Calculated properties

crystal	symmetry	system	functional	result	experiment
In3Al3P4As2	Cm	+0.8% biaxial strain in the (010) plane	PET-OMat-S+D3(BJ) (machine-learned potential)	E_strain 1.330 meV per atom; mean in-plane stress (negative in compression) 1.105 GPa	-
Si7C	P-43m	-3% biaxial strain in the (001) plane	CHGNet 0.3.0 (machine-learned potential)	E_strain 7.433 meV per atom; mean in-plane stress (negative in compression) -2.068 GPa	-
BScN2	P-4m2	-	DFT-PBE	average electron effective mass 0.67 m0	-
Cd3Zn3S5Se	Pmm2	-	DFT-PBE	calculated energy gap 0.00 eV	-
Na2H2OS	Pm	+0.8% uniaxial strain along [001]	DFT (LDA)	E_strain 0.044 meV per atom; axial stress under uniaxial loading (tensile positive) 0.188 GPa	-
ZrNb3C4	R-3m	-3% biaxial strain in the (0001) plane	DFT-PBE	electronic density of states near the Fermi level (within about 0.2 eV) 0.322 states/eV per atom; E_strain 39.57 meV per atom; mean in-plane stress (negative in compression) -18.58 GPa	-
zincblende boron monophosphide	F-43m	-0.5% uniaxial strain along [111]	PBE+D3	calculated minimum direct band gap 3.344 eV	BP (F-43m): smallest direct gap 4.25 eV (film, photo- and electroreflectance)
ZrTiN2O	Cm	+0.8% uniaxial strain along [100]	DFT-PBEsol	cell volume per atom 10.9 Å³ per atom	-
LuTaO4 (lutetium orthotantalate)	P-4m2	-	PBE0@PBE	calculated energy gap 5.23 eV	-
Sb2Se3 (diantimony triselenide)	Pnma	-	PBE+D3(BJ)	lattice parameter a 11.68 Å; lattice constant b 3.987 Å; cell length c 11.32 Å; mass density 6.051 g/cm3; mean nearest-neighbor separation 2.691 Å; shortest Se nearest-neighbour distance 2.640 Å	a = 11.741, b = 3.962, c = 11.585 Å (orthorhombic, 40 K, Pnma setting, powder XRD, on the paper's own axes), density 5.81 g/cm³ (orthorhombic, 298 K)
WSiC2	P63mc	-3% biaxial strain in the (0001) plane	DFT-r2SCAN	electronic density of states near the Fermi level (within about 0.2 eV) 0.423 states/eV per atom	-
coesite (SiO2)	C2/c	-	DFT-PBEsol	cell volume per atom 11.6 Å³ per atom	volume 11.39 Å³/atom (diffraction)